Computed values

| formula | symmetry | system | functional | result | experiment |
|---|---|---|---|---|---|
| Gd5Te7 | C2/m | (31-1) surface | r2SCAN | surface energy 0.43 J/m² | - |
| Sc₂Ti₂O₇ | No. 12 | - | PBE0 | electronic permittivity 3.92; lowest optical vibration at Γ 113 cm⁻¹; highest vibration at Γ, with the longitudinal shift 1015 cm⁻¹ | - |
| ZrGeTe4 | Cmc21 | - | Boltzmann equation in r²SCAN+rVV10 | share of the lattice thermal conductivity that is tunnelling between modes at 300 K by the Boltzmann equation in r2SCAN 1.00 %; ratio of the best direction's lattice thermal conductivity to the worst's at 300 K by the Boltzmann equation in r2SCAN 7.31; lattice thermal conductivity in r2SCAN with dispersion forces at 300 K in the worst direction 1.01 W/(m K); mean width of the phonons, as a share of their frequency, in r2SCAN with dispersion forces at 300 K 1.4 %; mean lattice thermal conductivity at 300 K by the Boltzmann equation in r2SCAN 3.70 W/(m K) | - |
| KNd(SO₄)₂ | No. 2 | - | r²SCAN+rVV10 | formation energy -2.32 eV per atom | - |
| CuBe₂GaS₄ | No. 121 | - | Boltzmann equation in r²SCAN | share of the lattice thermal conductivity that is tunnelling between modes at 300 K by the Boltzmann equation in r2SCAN 0.75 %; ratio of the best direction's lattice thermal conductivity to the worst's at 300 K by the Boltzmann equation in r2SCAN 1.23; lattice thermal conductivity in its worst direction at 300 K by the Boltzmann equation in r2SCAN 17.47 W/(m K); mean width of the phonons, as a share of their frequency, at 300 K by the Boltzmann equation in r2SCAN 0.78 %; mean lattice thermal conductivity at 300 K by the Boltzmann equation in r2SCAN 20.10 W/(m K) | - |
| As₂SO₆ | No. 18 | - | HSE06+D3 | calculated least direct gap 6.07 eV; density 3.65 g/cm³; energy above competing phases -27 meV/atom | - |
| Y₂Te₃ | No. 70 | - | r²SCAN+rVV10 | lattice thermal conductivity in its best direction at 300 K by the Boltzmann equation in r2SCAN 3.12 W/(m K) | - |
| LuNi₅ | No. 191 | (112̄2) slab | r2SCAN | work function 4.16 eV | - |
| La₂(CN₂)₃ | No. 12 | (1 0 0) slab | r2SCAN | ionization energy 5.20 eV | - |
| YCu₂ScTe₄ | No. 156 | temperature: 300, bands: hse06, carriers: holes, doping: 19 | AMSET without the carriers' screening of phonons (r²SCAN's bands fitted to HSE06's, with spin-orbit coupling) | mobility of holes at 300 K by AMSET 169 cm²/(V s); mobility of holes at 300 K by AMSET along the second-best axis 105 cm²/(V s); share of polar phonons in the pure crystal's scattering of holes at 300 K 97 %; rate at which polar phonons scatter holes in the pure crystal at 300 K 35.6 per ps; mobility with 10¹⁹ holes per cm³ at 300 K by AMSET 111 cm²/(V s); conductivity with 10¹⁹ holes per cm³ at 300 K by AMSET 177 S/cm | - |
| AgInSeS | No. 24 | - | r2SCAN | electronic permittivity 7.38 | - |
| ZnInGeAs₃ | No. 122 | NSP calculation | r2SCAN | density 5.41 g/cm³; cohesive energy 2.98 eV/atom | - |
| CdBe₃S₄ | No. 160 | - | r2SCAN | bulk modulus 82 GPa | - |
| PuIn3 | Pm-3m | - | r2SCAN | volume 25.1 Å³ per atom | - |
| U₂V₂O₁₁ | No. 14 | - | phonons at Γ and the response to a field (r²SCAN) | static permittivity, as AMSET was given it 9.5; polar phonon's effective energy 57 meV | - |
| Li₃Ca₂SbO₆ | No. 12 | - | DD-RSH-CAM with spin-orbit coupling | calculated excess of the least direct gap over the band gap by DD-RSH-CAM 0.03 eV | - |
| CaPd₈ | No. 139 | - | r2SCAN | formation energy -0.22 eV per atom | - |
| Ga₂Si₂O₇ | No. 14 | - | Boltzmann equation in r²SCAN | share of the lattice thermal conductivity that is tunnelling between modes at 300 K by the Boltzmann equation in r2SCAN 3.67 %; ratio of the best direction's lattice thermal conductivity to the worst's at 300 K by the Boltzmann equation in r2SCAN 1.33; lattice thermal conductivity in its worst direction at 300 K by the Boltzmann equation in r2SCAN 8.67 W/(m K); mean width of the phonons, as a share of their frequency, in r2SCAN at 300 K 1.5 %; mean lattice thermal conductivity in r2SCAN at 300 K 10.22 W/(m K) | - |
| W2Si | I4/mcm | - | r2SCAN | phonon-limited resistivity at 300 K along the best direction in r2SCAN 15.55 μΩ cm; ratio of the highest to the lowest resistivity by direction in r2SCAN 1.91; phonon-limited resistivity at 77 K by Ziman's formula in r2SCAN 3.66 μΩ cm; rise of the phonon-limited resistivity with temperature at 300 K in r2SCAN 0.365 % per K; Drude lifetime of the electrons at 300 K in r2SCAN 6.8 fs; plasma energy in r2SCAN 5.62 eV | - |
| PbFCl-type ZrOS | - | temperature: 300 | Boltzmann equation in r²SCAN+rVV10 | mean lattice thermal conductivity in r2SCAN with dispersion forces at 300 K 17.9 W/(m K); lattice thermal conductivity in its worst direction at 300 K by the Boltzmann equation in r2SCAN 11.83 W/(m K); ratio of the best direction's lattice thermal conductivity to the worst's at 300 K by the Boltzmann equation in r2SCAN 1.77; mean width of the phonons, as a share of their frequency, at 300 K by the Boltzmann equation in r2SCAN 0.85 %; share of the lattice thermal conductivity that is tunnelling between modes at 300 K by the Boltzmann equation in r2SCAN 1.23 % | - |
| HfTa4Re5 | P4/mmm | - | the Boltzmann equation for a metal (r²SCAN, scaled by Ziman's formula, with PBEsol's spin-orbit correction) | phonon-limited resistivity at 77 K by Ziman's formula in r2SCAN, with any correction for spin-orbit coupling 2.15 μΩ cm | - |
| ScPtCu2 | I4/mmm | - | r2SCAN | bulk modulus 152 GPa | - |
| ZrTi₂O | No. 65 | - | phonons alone in r²SCAN, at 300 K | mean free path of electrons at 300 K 6.0 nm | - |
| gamma-Ge₃N₄ | - | - | r2SCAN | density 6.56 g/cm³; energy above competing phases 108 meV/atom; cohesive energy 4.46 eV/atom | density 6.57 g/cm³ (γ, spinel) |
| CuIn₂Se₄ | No. 227 | - | linear response in r²SCAN | electron-phonon coupling λ in r2SCAN 0.17 | - |
| Zr₃Al₂O | No. 213 | (2 1 1) slab | r2SCAN | work function 3.41 eV | - |
| NaGeSbTe₃ | No. 156 | - | r2SCAN | calculated least direct gap 1.15 eV | - |
| GeMo₂O₈ | No. 13 | - | r2SCAN | formation energy -1.91 eV per atom | - |
| Cu₂BeGeTe₄ | No. 82 | - | strained cells' levels (r²SCAN, without spin-orbit coupling) | holes' deformation potential 2.2 eV | - |
| double perovskite Sr₂YSbO₆ | - | - | HSE06 | calculated band gap 5.78 eV | - |
| Ag2PbCdTe3S | Cm | - | r²SCAN+rVV10 | density 6.26 g/cm³; energy above competing phases 157 meV/atom; cohesive energy 2.86 eV/atom; states at Fermi level 0.12 per eV per atom | - |
| 2H-WTe₂ | No. 194 | - | HSE06 | calculated band gap 1.10 eV | WTe2 (6-layer polytype, Pmn21): band gap 0.03 eV (film, doped, 2 layers, 10 K, ARPES) |